Computed values

At the DFT-LDA level, BaLaFe<sub>2</sub>O<sub>6</sub> (Fm-3m, #225) shows a density of states within about 0.4 eV of the Fermi level of 0.354 states/eV per atom, a spin polarisation near the Fermi level of -51.21 %, a shear modulus (Hill average) of 110.6 GPa, a Young's modulus (Hill average) of 279.7 GPa, a largest spin moment on one atom of 2.419 μB and a Poisson's ratio (Hill average) of 0.265.

At the DFT (PBEsol) level, a neutral vacant Sb site (VSb) in aluminum antimonide (I-4m2, #119) (54-atom supercell at +1.6% (001) epitaxial strain) (remark: doubtful) shows a net spin moment of the cell of 0.499 μB and a largest spin moment on one atom of 0.030 μB.

When Te (P3121) is measured, a = 4.46, c = 5.93 Å (A8) and the density is 6.24 g/cm³ (hexagonal-rhombohedral, metallic). According to DFT (PBEsol), trigonal tellurium (P3<sub>1</sub>21, #152) has a lattice constant a of 4.297 Å, a lattice constant c of 5.949 Å and a density of 6.683 g/cm³.

According to DFT (PBE), a neutral vacant Co site (VCo) in CoAl<sub>3</sub> (P4/mmm, #123) (32-atom supercell, Co-rich conditions) has a formation energy of 1.42 eV.

At the B3LYP level, a neutral Se vacancy (site 1 of 3) in WMoSe3Te (P3m1) (24-atom cell) shows a computed widest gap near the Fermi level of 0.890 eV and a computed gap between filled and empty levels of 0.890 eV.

According to rev-vdW-DF2, a 2D form of SnGeSeTe (Pmc2<sub>1</sub>, #26) (layer count 2) has a mean distance to the nearest neighbour of 2.718 Å, a height between the outermost atoms of 8.616 Å and a mean spacing of the layers of 5.700 Å.

At the EAM (force field) level, the Co<sub>3</sub>Cu (111) surface (Pm-3m, #221) (film thickness 6.1 Å) shows a surface energy of 1.84 J/m².

According to DFT-LDA, a 2D form of BiSbSeTe<sub>2</sub> (R3m, #160) (layer count 2) has a mean electron effective mass of 0.08 electron masses.

At the DFT-LDA level, a neutral O vacancy defect (next to 1 Hf and 1 Nb) in tetragonal barium hafnium niobium oxide Ba2HfNbO6 (P4/mmm, #123) (30-atom supercell) shows a density of states within about 0.4 eV of the Fermi level of 0.265 states/eV per atom.

Experiment gives K2SiF6 (Fm-3m) a volume of 14.99 Å³/atom (diffraction). At the DFT (PBEsol) level, cubic K2SiF6 (Fm-3m) shows a volume of 14.6 Å³ per atom.

At the WC level, the (100) surface of TiPdSi2 (Pmn21) (7.8 Å film) (remark: doubtful: it includes the strain energy of another functional's geometry) shows a surface energy of 1.36 J/m².

According to MACE-MPA-0+D3(BJ) (machine-learned potential), Pb on the Sc site (PbSc) in a sheet of ScSbTe<sub>3</sub> (site fraction 1/4) has a substitution energy of 2.35 eV.

According to DFT (PBE), neutral antisite Te on the Se sublattice (TeSe) (site 2 of 7) in ordered NbSe<sub>1.75</sub>Te<sub>0.25</sub> (P3m1, #156) (36-atom cell, μ<sub>i</sub> = μ<sub>i</sub>(pure element)) (remark: doubtful: it includes the strain energy of another functional's geometry) has a formation energy of 0.90 eV.

According to PET-OMat-S+D3(BJ) (machine-learned potential), a neutral S-on-Sb antisite in BiSbS3 (P-1) (30-atom cell, from the pure elements) has a formation energy of 1.34 eV.

At the DFT (PBE) level, Sc2AlGaO6 (Cm) shows a mean distance from Al to its 4 nearest neighbours of 1.949 Å and a mean distance from Ga to its 4 nearest neighbours of 1.901 Å.

According to DFT (PBE), a (100)-oriented film of YScN<sub>2</sub> (film thickness ~8 Å, {110}-oriented with respect to the parent cubic axes, Ga in place of the outermost Y) has an ionization potential of 4.56 eV.

At the DFT (PBE) level, Cl on the S site (ClS) (site 1 of 3) in a sheet of ordered PtSe<sub>0.25</sub>S<sub>1.75</sub> (site fraction 1/21) shows a lattice constant a of 7.192 Å, a height between the outermost atoms of 2.951 Å, a mean distance from the doped site to its 3 nearest neighbours of 2.601 Å and a change in area per atom of 0.187 %.

According to DFT (PBE), neutral Cu at an interstitial site (Cu<sub>i</sub>) in ordered Si<sub>0.5</sub>Ge<sub>0.5</sub> (P-3m1, #164) (36 atoms/cell) has a largest shift of a host atom of 0.073 Å.

According to DFT (PBEsol), N on the O site (NO) (4-fold site) in MgCdSn<sub>2</sub>O<sub>6</sub> (R3, #146) (with 16.7% nitrogen) has a net spin moment of the cell of 1 μB.

According to r2SCAN+rVV10, a 2D form of hafnium disulfide (P6<sub>3</sub>mc, #186) (layer count 4) (remark: doubtful) has an electron affinity of 5.18 eV.

At the DFT (PBE) level, In on the Si site (InSi) (site 2 of 4) in Si<sub>6</sub>CGe<sub>5</sub> (Pmm2, #25) (site fraction 1/12) (remark: doubtful) shows a net spin moment of the cell of 0.001 μB and a largest spin moment on one atom of 0.000 μB.

At the DFT (PBE) level, the AuCuSn<sub>2</sub> (10-10) surface (P-3m1, #164) (film thickness 14.9 Å) shows a computed band gap of 0.00 eV.

According to DFT (PBE), the Ru<sub>2</sub>B<sub>3</sub> (10-10) surface (P6<sub>3</sub>/mmc, #194) (film thickness 10.0 Å) has a work function of 5.01 eV.

According to DFT (PBE), P on the S site (PS) in lead(II) sulfide (I4/mmm, #139) (-0.5% biaxial strain in the (001) plane, 1/16 doping) has a substitution energy of 1.80 eV.